DFT results

Calculations on a free-standing 0.47 nm thick (10-10) film of Ru (No. 194) (4 atomic layers thick, both Ru surface layers 0.78 Å above the subsurface layer as cut, current in the [0001] direction at 300 K) with RPBE on rescaled r2SCAN geometries (remark: not checked against measurements) yield a ballistic conductance per unit width at E − E<sub>F</sub> = -0.2 eV of 10.6 G₀/nm, a ballistic conductance per unit width at E − E<sub>F</sub> = -0.1 eV of 10.1 G₀/nm, a ballistic conductance per unit width at E − E<sub>F</sub> = +0.1 eV of 11.9 G₀/nm and a ballistic conductance per unit width at E − E<sub>F</sub> = +0.2 eV of 9.33 G₀/nm.

With binary-encounter-Bethe (BEB) theory on Hartree-Fock orbitals with an ωB97M-V threshold, we obtain for gaseous SiMe3Et (name: ethyltrimethylsilane) (remark: not checked against measurements) a maximum total ionisation cross section by electron impact of 17.6 Å² and an electron energy at the ionization cross section maximum of 72 eV.

With DFT (r2SCAN), we obtain for the phosphorus-hydrogen pair (P<sub>Si</sub>–H<sub>i</sub>) in beta-Si<sub>3</sub>N<sub>4</sub> (No. 176) (charge -2, atom: Si with 4 N at 1.74 to 1.81 Å and 1 P at 2.23 Å, 2.2 Å from the defect) a net Bader charge on Si in the ground state of 3.03 e and a defect-induced change in the Bader charge on silicon of -0.05 e.

Calculations on the reaction [C5H7O2]* + HfCl4 → Cl* + [C5H7O2]HfCl3* at a full inhibitor layer of acetylacetone (enol) (bound by Hacac + OH* → C5H7O2* + H2O; 2.0 per nm²), less one molecule per cell, on amorphous TiO2 with 4.1 OH per nm² (1.46 nm² cell, gas at 10 Pa) with transition-state theory on HSE06-D3(BJ)//r2SCAN+rVV10 (remark: not checked against measurements; from a constrained structure, not a true saddle; one patch of a glass that a learned potential made; the product can fall back, so it assumes a further step that takes 1 s; with estimated vibrations) yield a common logarithm of the net per-site reaction rate in s⁻¹ at 150 °C, competition from other reactions ignored of -6.0, a common logarithm of the net per-site reaction rate in s⁻¹ at 250 °C, competition from other reactions ignored of -4.9 and a common logarithm of the net per-site reaction rate in s⁻¹ at 350 °C, competition from other reactions ignored of -4.1.

Calculations on a surface Ir atom (bonded to H and 9 Ir; 0.1 Å above the adsorbate-free surface's top heavy atom) beside the adsorbed product of the step GeH4 → GeH3* + H* on clean Ir(111) (0.98 nm⁻² coverage) with r2SCAN ΔSCF on r2SCAN+rVV10 geometries (remark: its lab check passed, but had no case like this; the product may have lower forms) yield an Ir 4f7/2 core-level binding energy (CLBE, Fermi-level reference, aligned to one measured peak) of 60.55 eV, an Ir 4f7/2 binding energy shift relative to the substrate peak of -0.26 eV, an Ir 4f7/2 BE shift from the substrate line (initial-state part only) of -0.42 eV and a final-state (screening) contribution to the Ir 4f7/2 binding energy shift from the substrate line of 0.16 eV.

With transition-state theory on r2SCAN+rVV10, we obtain for the reaction Si-C + H2 → Si-H + H-C of one molecule with one Si-C bond in amorphous SiBCN with 8 at.% H (Si<sub>28</sub>B<sub>24</sub>N<sub>54</sub>C<sub>8</sub>H<sub>10</sub> model) (a single typical 1.9 Å bond between the attacked Si (bound to 3 N, 1 C) and the leaving C (bound to 2 B, 2 Si, angles to the bond 99°, 107°, 119°)) (remark: not checked against measurements; the glass is a bond-switching model; other bonds change too; this glass's gap and easiest reactions may be those of defects; no tunnelling or back reaction) a base-10 logarithm of the unimolecular rate constant in s⁻¹ for reaction of the pre-reactive complex at 400 °C of -16.8, a common logarithm of the rate per bond in s⁻¹ at sorption equilibrium with 1 bar of gas at 400 °C of -19.7, a base-10 logarithm of the unimolecular rate constant in s⁻¹ for reaction of the pre-reactive complex at 900 °C of -5.4 and a common logarithm of the rate per bond in s⁻¹ at sorption equilibrium with 1 bar of gas at 900 °C of -8.6.

With r2SCAN+rVV10, we obtain for the reaction MoCl5 → MoCl4* + Cl* at a full inhibitor layer of acetic acid (bound by AcOH → C2H3O2* + ½ H2; 7.4 per nm²) on bare W(110) (1.48 nm² cell) (remark: not checked against measurements; from a constrained structure, not a true saddle; the inhibitors move aside, over an unknown barrier) an apparent activation energy relative to the separated reactants of 2.01 eV and a ΔE‡ shift of the TS level by the inhibitor (inhibited − uninhibited, best site on each) of 8.77 eV.

With LC-ωPBE-D3(BJ)/SMD//B3LYP-D4 with no outer waters, we obtain for the aqueous conversion of [Zr(C2O4)(H2O)6]²⁺ (dodecahedral, singlet, ligand bound by 2 carboxyl O) to [Zr(C2O4)(H2O)5]²⁺ (capped trigonal prismatic, singlet, ligand bound by 2 carboxyl O) (balanced by liquid water; ligand, in any protonation state: oxalate) (remark: not checked against measurements) a ΔG⦵ at 25 °C of 7.7 kJ mol⁻¹.

Calculations on interstitially incorporated Cu in amorphous SrTiO<sub>3</sub> (charge +2, Fermi level at the gap centre, ⟨lowest-energy site⟩ averaged over the simulation cells) with HSE06 on r2SCAN geometries (remark: not checked against measurements; a learned potential made the glass) yield a solution energy referenced to the isolated Cu atom of -2.73 eV.

Calculations on interstitial H in amorphous Ga-Zn oxide (Ga:Zn = 1:1) (charge -1, as a hydroxyl whose O is bonded to Ga at 1.86 Å, Zn at 1.94 Å, with the next O 1.71 Å from H) with DFT (r2SCAN) (remark: a learned potential made the glass; this method's wavenumbers just missed their lab check) yield an O-H stretching vibration wavenumber without anharmonic correction of 3318 cm-1, a r(O–H) of 0.983 Å and a q<sub>Bader</sub>(H) of 0.62 e.

Calculations on CF4 adsorbed on Rh(111) with detailed balance with unit sticking on optB88-vdW//rev-vdW-DF2 (remark: the same calculation in rev-vdW-DF2 missed its lab check on binding energies) yield a log10 k<sub>des</sub> (s⁻¹) at 200 °C of 12.6, a log10 k<sub>des</sub> (s⁻¹) at 300 °C of 12.8 and a log10 k<sub>des</sub> (s⁻¹) at 400 °C of 13.0.

With r2SCAN+rVV10 on rescaled PBEsol geometries, we obtain for the (3 3 -1) surface of Cu (No. 225) (off-cut from (110), not reconstructed) (remark: not checked against measurements) a specific surface energy of 2.06 J/m².

Calculations on antipolar orthorhombic ZrO<sub>2</sub> (Pbca) with 6.25 cat.% Al, 3.12 cat.% Ce and charge-compensating oxygen vacancies (1.56% of O sites) (fully relaxed, single Zr<sub>29</sub>Al<sub>2</sub>CeO<sub>63</sub> SQS) with HSE06 on r2SCAN+rVV10 geometries (remark: not checked against measurements) yield an E<sub>HOMO</sub> − E<sub>HOMO</sub>(polar Pca2_1 phase), anion-aligned of -0.03 eV and a CBM position referenced to the CBM of the polar Pca21 phase, using anion alignment of 0.29 eV.

Calculations on an O atom (bonded to 1 Ga and 3 Zn; 3.63 Å from the defect) at an O vacancy holding one H (charge -1; as H on metal; the missing O was bonded to 2 In and 1 Ga; nearest metals Zn at 1.7 Å, In at 2.0 Å, In at 2.5 Å, Zn at 3.0 Å and Ga at 3.5 Å) in amorphous InGaZnO<sub>4</sub> generated with a cooling rate of 270 K/ps with HSE06 on r2SCAN geometries (remark: such values missed their lab check; a learned potential made the glass; it may ionize in a larger cell; metals trap two of the electrons, and in HSE06 such forms are almost never as stable as charge +1) yield a ¹⁷O quadrupole coupling constant (C_Q) of -2.97 MHz.

With RPBE//rev-vdW-DF2, we obtain for the RhF<sub>5</sub>* + AlH<sub>3</sub>F* → RhHF<sub>5</sub>* + AlH<sub>2</sub>F* step on the (110) surface of RhAl with mixed Al/Rh termination (remark: this method puts whole depositions too far uphill; the surface itself rearranges) a ΔE<sub>rxn</sub> (species adsorbed separately) of 1.36 eV.

With r2SCAN+rVV10, we obtain for a t-HfO<sub>2</sub> (100) slab in vacuum (P42/nmc, 8 cation layers) (indexed with a = 3.6 Å, b = 3.6 Å, c = 5.2 Å, O adatoms in a peroxo configuration, 3 per 37 Å² cell on each face) (remark: not checked against measurements) an energy of the parent bulk crystal relative to the bulk monoclinic (P21/c) phase of 127.8 meV per cation.

With rev-vdW-DF2 with HSE06 band edges, we obtain for an interstitial nitrogen atom (N<sub>i</sub>) in cubic BAs (each chemical potential set to the energy per atom of the pure element) (remark: a lower state may be missing; not checked against measurements) a defect formation energy with E<sub>F</sub> halfway between the VBM and CBM of 3.36 eV and a most stable charge state with the Fermi level at midgap of 0.00 e.

Calculations on LuRu (No. 221) with DFT (PBEsol) yield a unit cell dimension a of 3.2857 Å. In experiments on it, a = 3.329 Å (diffraction).

Calculations on a Zn atom (bonded to 4 O; 3.62 Å from the defect) at an O vacancy holding two H (charge +2; as one H on metal and a hydroxyl; the missing O was bonded to 1 In, 1 Ga and 1 Zn; nearest metals Ga at 1.8 Å, Zn at 2.1 Å, In at 2.1 Å, Ga at 3.0 Å and Zn at 3.6 Å) in a-InGaZnO (In:Ga:Zn = 2:1:1) with HSE06 on r2SCAN geometries (remark: such values missed their lab check; a learned potential made the glass; includes a lasting rearrangement of the glass) yield a ⁶⁷Zn C_Q of -37.3 MHz.

With r2SCAN-D4//ωB97X-D3(BJ), we obtain for gaseous RhCl2(OH)⁻ (doublet, anion of: dichloro(hydroxo)rhodium) an E<sub>el</sub>(quartet) − E<sub>el</sub>(doublet) of 0.34 eV.

Calculations on GaN with dual cation substitution by Ca (12.5%) and Zr (12.5%) in the layered-hexagonal (h-BN-type) phase, layers held planar (fully relaxed, single Ga<sub>36</sub>Ca<sub>6</sub>Zr<sub>6</sub>N<sub>48</sub> SQS) with r2SCAN+rVV10 (remark: not checked against measurements) yield an a-axis length of 3.448 Å and a cell parameter c of 4.696 Å.

Calculations on polar orthorhombic (space group No. 29) HfO<sub>2</sub> with Ce on 12.5% of cation sites, the dopants arranged to fill adjacent cation planes normal to c in turn (cell and ions relaxed to zero stress, Hf<sub>28</sub>Ce<sub>4</sub>O<sub>64</sub> cell, single-domain state, 1 along the long axis, 3 along P measured from the fluorite phase) with r2SCAN+rVV10 (remark: not checked against measurements) yield a piezoelectric coefficient e<sub>33</sub> of -1.54 C m⁻², a piezoelectric coefficient e<sub>31</sub> of -1.49 C m⁻², a piezoelectric coefficient e<sub>32</sub> of -1.56 C m⁻², a piezoelectric coefficient e<sub>15</sub> of -0.15 C m⁻² and a piezoelectric coefficient e<sub>24</sub> of 0.60 C m⁻².

Calculations on polar orthorhombic (Pca21) ZrO2 with Ce on 12.5% of the cation sites, with the dopants filling adjacent cation planes in turn, normal to the polar phase's c axis (stress-free, Zr28Ce4O64 cell) with r2SCAN+rVV10 (remark: not checked against measurements) yield a calculated energy gap (counting any defect levels) of 2.32 eV.

Calculations on adsorbed SiFI3 on Si-terminated CoSi2(111) with optB88-vdW//rev-vdW-DF2 (remark: the same calculation in rev-vdW-DF2 missed its lab check) yield an adsorption energy E<sub>ads</sub> (negative = bound) of -0.80 eV and an E<sub>form</sub> using HF, SiH<sub>4</sub>, HI and H<sub>2</sub> gases as references of -4.07 eV.

Calculations on an O atom (bonded to 1 In and 3 Zn; 3.77 Å from the defect) at an O vacancy (charge +2; the missing O was bonded to 3 In and 1 Zn; nearest metals In at 2.1 Å, Zn at 2.5 Å, In at 2.6 Å, In at 2.6 Å and In at 3.5 Å) in amorphous In-Zn oxide (In:Zn = 1:1) with DFT (r2SCAN) (remark: such values missed their lab check; a learned potential made the glass; includes a lasting rearrangement of the glass) yield a ¹⁷O quadrupole coupling constant (C_Q) of 5.41 MHz and an asymmetry parameter of the nuclear quadrupole interaction of 0.28.

With harmonic transition-state theory on optB88-vdW//rev-vdW-DF2, we obtain for the reaction SiH2I* → SiH2* + I* on Si-terminated NbSi2(10-12) (remark: the same calculation in rev-vdW-DF2 missed its lab check on barriers; a bond is so stretched that an adsorbate may be little more than its pieces; the saddle has no imaginary mode on a rigid slab) a log10 k<sub>fwd</sub> (s⁻¹) at 200 °C of 12.2, a log10 k<sub>fwd</sub> (s⁻¹) at 300 °C of 12.2 and a log10 k<sub>fwd</sub> (s⁻¹) at 400 °C of 12.2.

Calculations on layered hexagonal GaN doped with 16.7 cat% B, held flat (+1% biaxial strain relative to the wurtzite phase's (0001) plane, one Ga<sub>40</sub>B<sub>8</sub>N<sub>48</sub> SQS cell) with HSE06 on r2SCAN+rVV10 geometries (remark: not checked against measurements) yield a ΔE vs. wurtzite film of 382.6 meV per formula unit.

Calculations on perovskite-type SrTiO<sub>3</sub> in which cadmium replaces 1 of the strontium atoms in 4 formula units (stress-free, space group Amm2, pseudocubic axes a ≤ b ≤ c, single domain at 0 K and fixed strain) with DFT (LDA) (remark: the same calculation in r2SCAN+rVV10 missed its lab check; functionals disagree over twofold along one direction; functionals disagree on how polar it is; the cell is polar, so this may be a frozen ferroelectric's response; omits the quantum motion that keeps real SrTiO3 non-polar) yield a minimum eigenvalue of the total (electronic + ionic) dielectric tensor of 126, a middle eigenvalue of the static dielectric tensor of 433 and a highest principal value of the static permittivity tensor of 640.

Calculations on the gas-phase ion-pair formation e⁻ + InCl2(NMe3) → InCl(NMe3)⁺ + Cl⁻ + e⁻ with ωB97M-V//ωB97X-D3(BJ) (remark: not checked against measurements) yield a thermodynamic threshold energy at 0 K of 6.63 eV.

Calculations on an O atom (neighbours In at 2.11 Å (which has 4 O), In at 2.14 Å (5 O), In at 2.29 Å (6 O), In at 2.37 Å (6 O); 2.54 Å from the defect) at an O vacancy (charge +1; the missing O was bonded to 4 In; nearest metals In at 2.2 Å, In at 2.3 Å, In at 2.5 Å, In at 2.7 Å and Ga at 3.3 Å) in amorphous In-Ga-Zn oxide (In:Ga:Zn = 4:1:1) with LAK on r2SCAN geometries (remark: not checked against measurements; a learned potential made the glass; it may ionize in a larger cell; this form is never the stable one in HSE06) yield an isotropic ¹⁷O hyperfine constant a<sub>iso</sub> of -63.2 MHz, a ¹⁷O hyperfine principal value (smallest in magnitude) of -53.4 MHz, a principal ¹⁷O HFCC (middle in magnitude) of -53.7 MHz and a ¹⁷O hyperfine principal value (largest in magnitude) of -82.5 MHz.

Calculations on a lone Rh atom on unsupported monolayer 1H-MoS<sub>2</sub> with one S vacancy on the upper face, under 6% in-plane biaxial tension with RPBE on r2SCAN+rVV10 geometries (remark: the same calculation in r2SCAN+rVV10 missed its lab check) yield a binding energy at the global-minimum site with respect to the free atom, positive if bound of 4.39 eV, a relative energy of the permeation transition state (reference: isolated atom) of -2.90 eV, an energy of the lowest-energy site referenced to the adatom on the pristine sheet of -1.62 eV and a transition-state energy for passing through the sheet, relative to an adatom on the pristine sheet of -0.13 eV.

With B2GP-PLYP-D3(BJ)//ωB97X-D3(BJ), we obtain for the gas-phase dissociation Hf(NEtMe)3 → Hf(NEtMe)2 + NEtMe (remark: not checked against measurements) a ΔE<sub>diss</sub>(0 K) of 3.88 eV.